First-principles data

crystal & symmetry & functional & calculated electronic band gap [eV] & experimental value \\
\hline
Ag12Ti5SnS18 & P1 & hybrid DFT (HSE06) & 1.5 & - \\
Ba$_2$CaH$_6$ & Fm$\bar{3}$m & DD-r2SCANH with spin-orbit coupling & 4.2 & - \\
Na$_2$AgAs & Cmcm & hybrid DFT (HSE06) & 1.2 & - \\
stannite Cu$_2$HgSiTe$_4$ & I$\bar{4}$2m & r2SCAN+rVV10 & 0.3 & - \\
MgZnSnO4 & P4122 & hybrid DFT (HSE06) & 4.0 & - \\
Hf$_2$Ir$_2$SnTe & P$\bar{4}$m2 & hybrid DFT (HSE06) & 1.1 & - \\
Li$_{12}$InAl$_3$Sb$_8$ & P$\bar{4}$ & r2SCAN+rVV10 & 1.3 & - \\
AgSiBO4 & R3c & hybrid DFT (HSE06) & 2.7 & - \\
NbS$_2$I$_2$ & C2/m & r2SCAN+D4 & 1.5 & - \\
NaIrSeS & P3m1 & hybrid DFT (HSE06) & 2.0 & - \\
BaCuInS$_3$ & Pmn2$_1$ & hybrid DFT (HSE06) & 1.9 & - \\
RbCa$_7$W$_7$ReO$_{32}$ & P$\bar{4}$ & r2SCANh & 3.7 & - \\
benitoite-type TlGe$_3$TaO$_9$ & - & hybrid DFT (HSE06) & 5.3 & - \\
CuAu-ordered CuInS2 & P-4m2 & hybrid DFT (HSE06) & 1.1 & CuInS2 (chalcopyrite, I-42d): band gap = 1.5 eV \\
CdTiO3 & Pnma & HSE06+D3 & 3.8 & band gap = 2.8 eV (powder, diffuse reflectance) \\
Gd$_2$MgHfO$_6$ & P2$_1$/c & hybrid DFT (HSE06) & 6.3 & - \\
NaYCrTcO$_6$ & P2$_1$ & hybrid DFT (HSE06) & 1.5 & - \\
monostrontium ruthenate & Cmcm & DFT (r2SCAN) & 0.5 & SrRuO3 (Pnma): band gap = 0 eV (a metal, no gap) \\
cadmium aluminum sulfide & Pnma & DFT (r2SCAN) & 3.0 & CdAl2S4 (tetragonal, I-4): band gap = 4.2 eV (approximate) \\
1T-palladium ditelluride & - & DFT (r2SCAN) & 0.0 & band gap = 0 eV (C6, a metal, no gap) \\
CaPt2As & Pnma & hybrid DFT (HSE06) & 0.0 & - \\
Y$_5$AlSi$_6$O$_{21}$ & P1 & PBE0 & 7.2 & - \\
ZnInSb2Se4S2 & P21/m & r2SCAN+rVV10 & 0.0 & - \\
Mg$_8$PtCd$_7$Sn$_{16}$P$_{32}$ & P$\bar{4}$ & HSEsol & 0.6 & - \\